First-principles data

Within SevenNet-l3i5 (machine-learned potential), CoCu [Cmmm] (remark: without LO-TO splitting) is found to have a highest optical phonon frequency at Γ of 274 cm-1. Within DFT (LDA), zincblende AsGa (remark: without LO-TO splitting) is found to have a highest optical phonon frequency at Γ of 270 cm-1. In the lab, AsGa (F-43m) shows a highest zone-centre phonon of 268.2 cm⁻¹ (far-infrared ellipsometry).